{"formula": "RuPt₂RhAl₂", "sg": "P4̄m2, no. 115", "xc": "GGA-PBEsol", "formation enthalpy [eV per atom]": -0.10}
{"formula": "NbCo₂Zn", "sg": "Fm3̄m, no. 225", "case": "+2.4% equibiaxial strain in (001)", "xc": "HSE", "remark": "doubtful", "softest optical mode frequency at q = 0 (negative if unstable) [1/cm]": 172.6}
{"formula": "BaCaPtGa", "sg": "R3m, no. 160", "xc": "WC", "remark": "doubtful: it includes the strain energy of another functional's geometry", "formation enthalpy [eV per atom]": -0.66}
{"formula": "Ca₃SSe₂", "sg": "P3̄m1, no. 164", "xc": "optPBE-vdW", "elastic stiffness c13 [GPa]": 32.38, "elastic stiffness c33 [GPa]": 90.81, "elastic stiffness c44 [GPa]": 42.06, "ν_VRH": 0.220, "vL (polycrystal) [km/s]": 5.436, "shear sound speed (polycrystalline) [km/s]": 3.258}
{"formula": "TiNbAu", "sg": "P3̄m1, no. 164", "xc": "OFR2", "formation enthalpy [eV per atom]": -0.26}
{"formula": "wurtzite ZnS", "sg": "P63mc", "case": "+2.25% shear strain between [1-100] and [0001]", "xc": "HSE", "calculated energy band gap [eV]": 3.32, "experiment": "unstrained ZnS (2H, P63mc): band gap = 3.91 eV (2 K, gap at Gamma)"}
{"formula": "magnesium telluride", "sg": "P4₂/mnm, no. 136", "case": "pressurized to 1.5 GPa", "xc": "r²SCAN", "unit-cell parameter a [Å]": 7.636, "unit-cell parameter c [Å]": 4.630, "crystallographic density Dx [g/cm3]": 3.737, "mean nearest-neighbour (NN) spacing [Å]": 2.744, "d_min(Mg–first shell) [Å]": 2.744, "longest Mg–neighbour distance in the first coordination sphere [Å]": 2.782, "experiment": "MgTe (wurtzite, P63mc) at ambient pressure: density = 3.85 g/cm³"}
{"formula": "CaO2", "sg": "Cmcm", "xc": "TPSS", "calculated min. direct gap [eV]": 3.404}
{"formula": "Mg₂CdZnS₄", "sg": "Cm, no. 8", "xc": "HSE", "effective mass of electrons [m_0]": 0.23}
{"formula": "YZnP", "sg": "P-6m2", "xc": "r²SCAN", "calculated energy band gap [eV]": 0.00}
{"formula": "In₃GaTeSeS₂", "sg": "Cm, no. 8", "xc": "r²SCAN+D3(BJ)", "mean nearest-neighbour (NN) distance of gallium for a coordination number of 4 [Å]": 2.565, "mean nearest-neighbour (NN) distance of indium for a coordination number of 4 [Å]": 2.634}
{"formula": "TaIrSi", "sg": "F4̄3m, no. 216", "xc": "BEEF-vdW", "calculated min. direct gap [eV]": 1.471}
{"formula": "InGa₄AlNAs₅", "sg": "Cm, no. 8", "xc": "LC-ωPBE+SOC", "calculated energy band gap [eV]": 4.14}
{"formula": "LiSn", "sg": "P2/m", "xc": "OFR2", "remark": "doubtful: it includes the strain energy of another functional's geometry", "formation enthalpy [eV per atom]": -0.33, "experiment": "LiSn (ζ): formation enthalpy = -70.2 kJ/mol"}
{"formula": "tetragonal strontium carbide", "sg": "I4/mmm, no. 139", "case": "-1.2% equibiaxial strain in (110)", "xc": "HSE", "volume per atom [Å³/atom]": 18.8, "experiment": "unstrained SrC2 (I4/mmm): volume = 19.09 Å³/atom (diffraction)"}
{"formula": "YHfIr₂Al", "sg": "I4̄m2, no. 119", "case": "keeping the YTiIr₂Al lattice", "xc": "r²SCAN", "softest optical mode frequency at q = 0 (negative if unstable) [1/cm]": 101.7}
{"formula": "CoNiAgIr", "sg": "Pmm2, no. 25", "xc": "GGA-PBEsol", "softest optical mode frequency at q = 0 (negative if unstable) [1/cm]": 104.0}
{"formula": "SrHfCu₄Al₂", "sg": "P6̄m2, no. 187", "xc": "rVV10", "DOS near EF (about ±0.2 eV) [states/eV per atom]": 0.475}
{"formula": "SrCa2In2As4", "sg": "C2/m", "xc": "SOGGA11", "volume per atom [Å³/atom]": 30.9}
{"formula": "Al₆Pb₅", "sg": "R3̄c, no. 167", "xc": "GGA-PBEsol", "formation enthalpy [eV per atom]": 0.34}
{"formula": "NaMoCl6", "sg": "R-3", "xc": "OFR2", "net spin moment [Bohr magnetons per atom]": 0.12}
{"formula": "AlRhF₆", "sg": "R3̄, no. 148", "case": "uniaxially strained by -1.5% along [11̄00]", "xc": "vdW-DF-C09", "energy relative to the unstrained structure [meV per atom]": 0.683, "uniaxial stress (tension positive) [GPa]": -1.411}
{"formula": "strontium peroxide", "sg": "Cmcm, no. 63", "xc": "GGA-PBEsol", "unit-cell parameter a [Å]": 5.158, "b lattice parameter [Å]": 8.150, "unit-cell parameter c [Å]": 4.859, "crystallographic density Dx [g/cm3]": 3.889, "mean nearest-neighbour (NN) spacing [Å]": 1.817, "mean nearest-neighbour (NN) distance of strontium for a coordination number of 8 [Å]": 2.525, "experiment": "SrO2 (tetragonal, I4/mmm): density = 4.78 g/cm³ (298 K)"}
{"formula": "Ca₃Tl₃SeS₂Cl₃", "sg": "Cm, no. 8", "case": "under uniaxial strain of +2% in the [100] direction, other dimensions fixed", "xc": "r²SCAN+rVV10", "mean nearest-neighbour (NN) spacing [Å]": 2.853, "d_min(Se–first shell) [Å]": 2.920, "longest Se–neighbour distance in the first coordination sphere [Å]": 3.067}
{"formula": "Sr4P2ClBr", "sg": "P2/m", "xc": "GGA-PBEsol", "remark": "without LO-TO splitting", "ω_max(Γ) [1/cm]": 263}
{"formula": "CaP4", "sg": "P21/c", "xc": "HSE", "calculated energy band gap [eV]": 1.12}
{"formula": "Pd₃PtSi₈", "sg": "Pm3̄m, no. 221", "xc": "HSE", "DOS near EF (about ±0.4 eV) [states/eV per atom]": 0.246}
{"formula": "KCd₂InSe₂S₂", "sg": "Fmm2, no. 42", "xc": "HSE", "calculated min. direct gap [eV]": 1.887}
{"formula": "SnHg₄Se₂Te₃", "sg": "Cm, no. 8", "xc": "r²SCAN", "remark": "without LO-TO splitting", "ω_max(Γ) [1/cm]": 176}
{"formula": "BaSr₄O₅", "sg": "C2/m, no. 12", "xc": "r²SCAN+D4", "remark": "doubtful: it includes the strain energy of another functional's geometry", "formation enthalpy [eV per atom]": -2.96}
{"formula": "AgRhSnS₄", "sg": "Imma, no. 74", "xc": "optB88-vdW", "calculated energy band gap [eV]": 0.60}
{"formula": "WRh₄", "sg": "I4/m, no. 87", "xc": "AM05", "DOS near EF (about ±0.2 eV) [states/eV per atom]": 1.147}